Calculated properties

Crystal & Space group & Case & Theory & Remark & Result & experiment \\
\hline
LiCrGe$_2$O$_6$(001) slab & C2/c, No. 15 & 10.2 Å thick layer & LDA+U & - & largest local spin magnetic moment μ$_{spin}$ 2.839 Bohr magnetons & - \\
CaIr2O6 & P-31m & (10-11) surface, 6.6 Å film & DFT-r2SCAN & doubtful & largest local spin magnetic moment μ$_{spin}$ 0.779 Bohr magnetons & - \\
MoVS3Te & P3m1 & - & DFT-HSE06 & - & largest local spin magnetic moment μ$_{spin}$ 1.352 Bohr magnetons & - \\
BaZrSiO$_5$ & C2/c, No. 15 & neutral interstitial hydrogen atom, 32-site supercell & r2SCAN+rVV10 & doubtful: differences from other cells or methods may come from unequal k-meshes, smearings or other settings & largest local spin magnetic moment μ$_{spin}$ 0.552 Bohr magnetons & - \\
LaVOSe$_2$ & C2/m, No. 12 & - & HISS & - & largest local spin magnetic moment μ$_{spin}$ 1.960 Bohr magnetons & - \\
TiMnPtAl & F-43m & (110) surface, 4.2 Å film & DFT-HSE06 & doubtful & largest local spin magnetic moment μ$_{spin}$ 4.103 Bohr magnetons & - \\
BaSr3Ni2O8 & Amm2 & - & DFT-HSE06 & - & largest local spin magnetic moment μ$_{spin}$ 0.184 Bohr magnetons & - \\
MgMn$_2$F$_6$(0001) slab & R-3, No. 148 & 10.1 Å thick layer & PBEsol+SOC & - & largest local spin magnetic moment μ$_{spin}$ 4.560 Bohr magnetons; max. abs. orbital moment on a single atom 0.001 Bohr magnetons & - \\
beta-copper(II) orthovanadate & - & - & TASK & not the ground state & largest local spin magnetic moment μ$_{spin}$ 0.649 Bohr magnetons & - \\
L12 CrPt$_3$(311) slab & Pm-3m, No. 221 & 5.8 Å thick layer & HISS & doubtful: the result may have an error that comes from the set-up or the analysis & largest local spin magnetic moment μ$_{spin}$ 3.569 Bohr magnetons & - \\
Sr$_2$TeI$_2$ & P-3m1, No. 164 & substitutional antimony on the tellurium site, 1 of 7 replaced & r2SCAN+D3(BJ) & doubtful & largest local spin magnetic moment μ$_{spin}$ 0.520 Bohr magnetons & - \\
MoV$_4$SSe$_9$ & R3m, No. 160 & - & HSE12 & - & largest local spin magnetic moment μ$_{spin}$ 1.435 Bohr magnetons & - \\
double perovskite strontium copper tungstate(100) slab & - & 5.4 Å thick layer & DFT-HSE06 & - & largest local spin magnetic moment μ$_{spin}$ 0.673 Bohr magnetons & - \\
BaRuPtO$_6$(11-20) slab & P312, No. 149 & 10.5 Å thick layer & DFT-r2SCAN & - & largest local spin magnetic moment μ$_{spin}$ 1.567 Bohr magnetons & - \\
Cu$_2$MnSiS$_4$ & I-42m, No. 121 & - & vdW-DF2 & - & largest local spin magnetic moment μ$_{spin}$ 4.134 Bohr magnetons & Cu2MnSiS4 (Pmn21): ordered moment 4.1 μB (for Mn, give or take 0.1, at 2 K, by neutron diffraction, on a powder) \\
Ba$_3$NiO$_4$ & R-3c, No. 167 & - & LDA+U & - & largest local spin magnetic moment μ$_{spin}$ 1.423 Bohr magnetons & - \\
PtVSe₃Te & - & two-dimensional (2D) nanosheet & SCAN+rVV10 & - & largest local spin magnetic moment μ$_{spin}$ 1.372 Bohr magnetons & - \\
KNaLaNbO$_5$ & P4/nmm, No. 129 & substitutional molybdenum on the niobium site, 1 of 4 replaced & DFT-PBEsol & doubtful: differences from other cells or methods may come from unequal k-meshes, smearings or other settings & largest local spin magnetic moment μ$_{spin}$ 0.477 Bohr magnetons & - \\
FeNb2O6 & C2/m & (010) surface, 7.5 Å film & DFT-PBEsol & - & largest local spin magnetic moment μ$_{spin}$ 3.443 Bohr magnetons & - \\
CdMnBr$_4$ & R-3m, No. 166 & - & DFT (LDA) & - & largest local spin magnetic moment μ$_{spin}$ 4.335 Bohr magnetons & - \\
Li$_3$VOF$_5$ & P1, No. 1 & - & DFT-PBEsol & - & largest local spin magnetic moment μ$_{spin}$ 0.758 Bohr magnetons & - \\
MgY$_2$CoO$_6$(11-20) slab & R-3, No. 148 & 5.4 Å thick layer & DFT-r2SCAN & - & largest local spin magnetic moment μ$_{spin}$ 2.119 Bohr magnetons & - \\
Al₂MnWO₈ & Cmmm & - & r2SCAN+rVV10 & - & largest local spin magnetic moment μ$_{spin}$ 2.581 Bohr magnetons & - \\
chalcopyrite zinc silicon diphosphide & I-42d, No. 122 & substitutional platinum on the zinc site, 25% Pt substitution & LDA+U & - & largest local spin magnetic moment μ$_{spin}$ 0.023 Bohr magnetons & - \\
CuGeO$_3$ (copper metagermanate) & P2$_1$/c, No. 14 & - & DFT-PBEsol & - & largest local spin magnetic moment μ$_{spin}$ 0.629 Bohr magnetons & - \\
Bi$_4$Ta$_2$O$_{11}$ & P-1, No. 2 & substitutional ruthenium on the tantalum site (site 2 of 2), 1 of 4 replaced & DFT-PBEsol & doubtful: two programs disagree under PBEsol & largest local spin magnetic moment μ$_{spin}$ 1.526 Bohr magnetons & - \\
hexagonal TbH$_3$O$_3$(0001) slab & P6$_3$/m, No. 176 & 8.8 Å thick layer & DFT-PBEsol & - & largest local spin magnetic moment μ$_{spin}$ 5.910 Bohr magnetons & - \\
NaMnCl3 & R-3 & (10-11) surface, 10.8 Å film & DFT-HSE06 & doubtful: the result may have an error that comes from the set-up or the analysis & largest local spin magnetic moment μ$_{spin}$ 4.609 Bohr magnetons & - \\
congolite (Fe-Cl boracite) & - & - & PBEsol+SOC & - & largest local spin magnetic moment μ$_{spin}$ 3.580 Bohr magnetons; max. abs. orbital moment on a single atom 0.124 Bohr magnetons & - \\
SrAgCrTe$_3$(010) slab & P2$_1$/m, No. 11 & 6.3 Å thick layer & DFT-HSE06 & - & largest local spin magnetic moment μ$_{spin}$ 3.708 Bohr magnetons & - \\
Ti$_4$CrCN$_4$ & R-3m, No. 166 & - & HISS & - & largest local spin magnetic moment μ$_{spin}$ 2.524 Bohr magnetons & - \\
CrSeBr & Pmmn & sheet, 1 layer & DFT (LDA) & - & largest local spin magnetic moment μ$_{spin}$ 2.715 Bohr magnetons; MAE per atom (> 0 for easy axis) -0.061 meV/atom; magnetocrystalline anisotropy energy per unit film area (positive for an easy axis) -0.339 mJ/m²; M$_{orb}$ for the most magnetic atomic species -0.001 Bohr magnetons & - \\